1. triclinic ZnCd₃As₄P₄ (P1, triclinic): r2SCAN meta-GGA E_f -0.1 eV per atom
2. monoclinic Ag₄Cd₂Si₂Se₇S (Pm, monoclinic): DFT (PBEsol) polycrystalline longitudinal elastic wave velocity vl 3.736 km/s, polycrystalline shear wave velocity 1.675 km/s, Debye characteristic temperature from elastic data 193.8 K
3. tetragonal copper silicide (Cu₂Si) (P4/nmm, tetragonal): r2SCAN meta-GGA density of electronic states g(E) within roughly 0.2 eV on either side of the Fermi level 0.311 states/eV per atom, orientationally averaged unscreened plasma frequency 8.682 eV, ωp (basal plane) 9.227 eV, Drude ħω_p (c-axis component) 7.471 eV, directionally averaged resistivity–mean free path product 6.940 10⁻¹⁶ Ω m², basal-plane ρλ 6.231 10⁻¹⁶ Ω m²
4. La2YSnN (P4/mmm): AM05 density of electronic states g(E) within roughly 0.2 eV on either side of the Fermi level 0.682 states/eV per atom
5. Sn7S3Se4 (R3m): DFT (PBEsol) (remark: without LO-TO splitting) maximum zone-center phonon frequency (no LO-TO splitting) 220 1/cm
6. rhombohedral NaLi₄NBr₂ (R3̄m, rhombohedral): DFT (PBEsol) ε(0) 9
7. Pt4Pd6LiNi (I4/mmm): DFT (PBEsol) density of electronic states g(E) within roughly 0.4 eV on either side of the Fermi level 1.364 states/eV per atom, degree of spin polarisation around EF -9.50 %, VRH shear modulus G 67.97 GPa, Young's modulus E in the Hill approximation 183.6 GPa, C11 273.0 GPa, C12 184.7 GPa
8. monoclinic Ga₃BNAs₃ (Cm, monoclinic): MACE-MPA-0 (machine-learned potential) average volume per atom 19 Å³ per atom
9. Pb2ZnS3 (Cmcm): HSE06 hybrid DFT computed band gap 1.2 eV
10. NbCu2Al (P63/mmc): r2SCAN meta-GGA computed band gap 0.0 eV
11. rhombohedral MgPb₄Se₂Te₃ (R3m, rhombohedral): DFT (PBEsol) average volume per atom 39 Å³ per atom
12. rhombohedral mercury gallium selenide (HgGa₂Se₂) (R3̄m, rhombohedral): DFT (PBEsol) (remark: doubtful) relative permittivity εr (electronic contribution, averaged over directions) 8.522, polarization-averaged long-wavelength refractive index 2.919
13. rhombohedral Ti-Co-Ir compound Ti₂CoIr₃ (R3̄m, rhombohedral): SevenNet-0 (machine-learned potential) E_f -0.5 eV per atom
14. CsCl-type HfNi: r2SCAN meta-GGA density of electronic states g(E) within roughly 0.2 eV on either side of the Fermi level 0.821 states/eV per atom, mean carrier speed at the Fermi energy 5.035 10⁵ m/s, orientationally averaged unscreened plasma frequency 6.006 eV, directionally averaged resistivity–mean free path product 7.291 10⁻¹⁶ Ω m²
15. trigonal scandium carbide (Sc₃C₂) (P3̄m1, trigonal): rev-vdW-DF2 density of electronic states g(E) within roughly 0.2 eV on either side of the Fermi level 0.502 states/eV per atom
16. rhombohedral Pt₃Te₅Se (R3, rhombohedral): rVV10 bulk modulus 54 GPa
17. orthorhombic Hf-Zr-Pd-Ag compound HfZrPd₃Ag (Imm2, orthorhombic): SevenNet-0 (machine-learned potential) bulk modulus 146 GPa
18. Ag2TeBr6 (R-3): r2SCAN+D3(BJ) (remark: without LO-TO splitting) maximum zone-center phonon frequency (no LO-TO splitting) 180 1/cm
19. trigonal Mg-Ca-Pt-Al compound MgCaPt₂Al₂ (P3̄m1, trigonal): mBEEF average volume per atom 19 Å³ per atom
20. La4Pb3SiO4 (I4mm): DFT (PBEsol) (remark: doubtful) density of electronic states g(E) within roughly 0.4 eV on either side of the Fermi level 0.329 states/eV per atom
21. TlHF2 (R-3m), +1% uniaxial strain along [0001], other dimensions held: DFT (PBEsol) softest optical mode frequency at q = 0 (negative if unstable) 71.44 1/cm, relative permittivity εr (electronic contribution, averaged over directions) 2.452, polarization-averaged long-wavelength refractive index 1.566, optical anisotropy Δn (ne − no) -0.031
22. wurtzite GaP (P6₃mc, hexagonal): DFT (PBEsol) (remark: without LO-TO splitting) maximum zone-center phonon frequency (no LO-TO splitting) 366 1/cm [measured: GaP (F-43m): highest zone-centre phonon = 364.2 cm⁻¹ (far-infrared ellipsometry)]
23. cubic cadmium lanthanum oxide (CdLa₃O) (Pm3̄m, cubic): vdW-DF2 softest optical mode frequency at q = 0 (negative if unstable) 74.45 1/cm
24. orthorhombic magnesium zinc oxide (Mg₃ZnO₄) (Pmm2, orthorhombic): TASK computed band gap 3.7 eV
25. L10 VPt, -2% biaxial strain in the (001) plane: r2SCAN-L density of electronic states g(E) within roughly 0.2 eV on either side of the Fermi level 0.688 states/eV per atom, mean carrier speed at the Fermi energy 4.710 10⁵ m/s, E_strain 18.74 meV/atom, mean in-plane normal stress in the tension-positive convention -10.84 GPa
26. tetragonal niobium vanadium chloride (NbVCl₆) (I4/mmm, tetragonal): HSE06 hybrid DFT (remark: not the ground state; doubtful) computed band gap 1.3 eV
27. D03 Fe₃Ga, at 4 GPa: DFT-LDA total magnetic moment per atom 1.3 Bohr magnetons per atom
28. trigonal tantalum niobium titanium nitride (TaNb₂Ti₂N₅) (P3m1, trigonal): SevenNet-l3i5 (machine-learned potential) VRH shear modulus G 149.0 GPa, Young's modulus E in the Hill approximation 378.5 GPa, C11 495.5 GPa, C12 212.5 GPa, C13 86.49 GPa, C33 714.4 GPa
29. PbCaF4 (I41/amd): DFT (PBEsol) E_f -3.1 eV per atom
30. Ga2AsN (Pmc21): DFT (PBEsol) average volume per atom 16 Å³ per atom
31. tetragonal CdZnGeS₄ (I4̄, tetragonal): vdW-DF-cx average volume per atom 22 Å³ per atom
32. tetragonal NOClF₄ (I4cm, tetragonal), at 4.5 GPa: r2SCAN+D3(BJ) average volume per atom 12 Å³ per atom